First-principles data

monoclinic FeO₂H₂F (Cc) by r2SCAN+U => calculated Eg (direct) 2.97 eV
tetragonal MoCrO₄ (I4₁md) by r²SCAN => formation enthalpy -2.2 eV per atom
rhombohedral Cs₅I₄Br (R3̄m) by a learned potential, Reuss's bound at 300 K, on a structure that the potential relaxed and DFT didn't => KR (300 K, MLIP) 12.2 GPa
rhombohedral MnF (R3̄m), start: HSE06 by spin-polarised G0W0 from HSE06 (with PBE+U's spin-orbit coupling added) => QP band gap Eg (G0W0/HSE06, with SOC) 1.97 eV, CBM spin splitting (G0W0+SOC, HSE06 starting point) 0.00 eV, HSE06+G0W0+SOC energy of the lowest empty d level relative to the conduction band minimum 0.84 eV
tetragonal Mn₂CuPN₄ (I4̄2m), transition: Curie by PBE linear response => Weiss temperature from linear-response exchange parameters -598 K
rhombohedral TlCs₆Te₂ (R3̄m) by GGA-PBE => magnetic moment 0.0 μB per atom
tetragonal FeSr₂O₃Br (P4/nmm) by r²SCAN => maximum on-site magnetic moment 3.62 μ_B, volume magnetization μ0M 0.00 T, E(lowest non-FM order) − E(FM) -245 meV per magnetic atom
Si (P6222) by r²SCAN => volume per atom 18 Å³/atom [expt.: Si (Fd-3m): volume = 20.02 Å³/atom (300 K, diffraction)]